First-principles data

With PBEsol, we obtain for CaY2GeO6 (space group R-3, no. 148) a θD^el of 504.7 K.

Calculations on ScZrIn6 (space group P4/mmm, no. 123) with HSE06 yield a calculated energy band gap of 0.00 eV.

With PBEsol, we obtain for RbC2N2Br (space group C2/m) (remark: without LO-TO splitting) a highest optical phonon frequency at Γ of 2138 cm^-1.

Calculations on BeInAlTeSe3 (space group P1) with HSE06 yield a calculated energy band gap of 2.11 eV.

Calculations on Sn2SiC3 (space group Imm2, no. 44) with PET-OMAD-S (machine-learned potential) yield a heat of formation of 0.47 eV atom⁻¹.

With PBEsol, we obtain for GaSiO3 (space group P-31m, no. 162) a harmonic average of the effective mass of holes over crystal directions of 0.576 m₀, a shear modulus (VRH average) of 73.94 GPa, a Young's modulus (Voigt–Reuss–Hill average) of 190.3 GPa, a C11 of 349.9 GPa and a C12 of 102.7 GPa.

With optB88-vdW, we obtain for TaRu2Ge (space group Fm-3m, no. 225) a calculated energy band gap of 0.00 eV.

With SevenNet-l3i5 (machine-learned potential), we obtain for VNiSi (space group Imma) a min. optical phonon freq. at Γ (imag. as negative) of 118.5 cm^-1.

Calculations on scheelite-type ScVO4 with PBEsol yield a min. optical phonon freq. at Γ (imag. as negative) of 173.7 cm^-1.

With HSE12, we obtain for Cd2Sn2P3Sb (space group C2, no. 5) a calculated energy band gap of 1.00 eV.

Calculations on IrGa2 (space group P-62m, no. 189) with HSE06 yield a heat of formation of -0.50 eV atom⁻¹.

Calculations on VF5 (space group P4/n) (at 1.5 GPa) with GW (G₀W₀@PBEsol) yield a calculated energy band gap of 7.31 eV.

With HSE06, we obtain for CaNiZn4 (space group P-6m2, no. 187) a calculated energy band gap of 0.00 eV.

Calculations on HfSeTe (space group C2/m, no. 12) with HSE06 (remark: doubtful: it includes the strain energy of another functional's geometry) yield a heat of formation of -1.26 eV atom⁻¹.

With HISS, we obtain for zircon LuVO4 a mean atomic volume of 12.7 Å³/atom. In experiments on LuVO4 (I41/amd), the volume is 12.80 Å³/atom (298 K, diffraction).

Calculations on D1a WNi4 (-1.2% uniaxial deformation along [110]) with PET-OMAD-S (machine-learned potential) yield a min. optical phonon freq. at Γ (imag. as negative) of 174.7 cm^-1.